DFT results

We ran mTASK on W at the Si position (W_{Si}) in tetragonal zinc silicate (I-42d) (1 in 4) and found that its calculated maximum bandgap in the neighbourhood of the Fermi energy is 3.623 eV and its calculated energy separation between the highest filled and lowest empty states is 0.526 eV. Measurements on undoped Zn2SiO4 (willemite, R-3) find a band gap of 5.4 eV.
When the (110) surface of tetragonal MgScZr2 (P4mm) (11.1 Å film) is calculated with HSE03, the work function is 3.49 eV.
When a (10-10) surface slab of cadmium(II) oxide (about 13 Å thick, with Te for the outermost O) is calculated with HSE06, the density of states within about 0.2 eV of the Fermi energy is 0.068 states/eV per atom.
We ran r2SCAN+SOC on a neutral Ti-site vacancy (V_{Ti}) in tetragonal Ti2RuB2 (P4/mbm) (30-atom cell, from the pure elements) and found that its energy of formation is 5.40 eV.
We ran HSE06 on P at the Te position (P_{Te}) (site 3 of 3) in a sheet of ScSb5Se6Te3 (1 in 9) (remark: doubtful: the k-mesh, or the interpolation on it, may be too coarse) and found that its work function is 5.21 eV.
We ran r2SCAN on As substituting for Se (site 2 of 2) in Zn8S5Se3 (Pmm2) (1 in 6) and found that its substitutional energy is 2.15 eV.
We ran EV93 on monoclinic Pb2SeTe (P2/m) and found that its calculated band-gap energy is 0.82 eV. In the lab, PbSe0.5Te0.5 (alloy, Fm-3m) shows a band gap of 0.3 eV (300 K, optical gap).
When the (100) surface of orthorhombic barium zincate (Pna2_1) (12.6 Å film) is calculated with GAM, the ionization potential (IP) is 2.88 eV.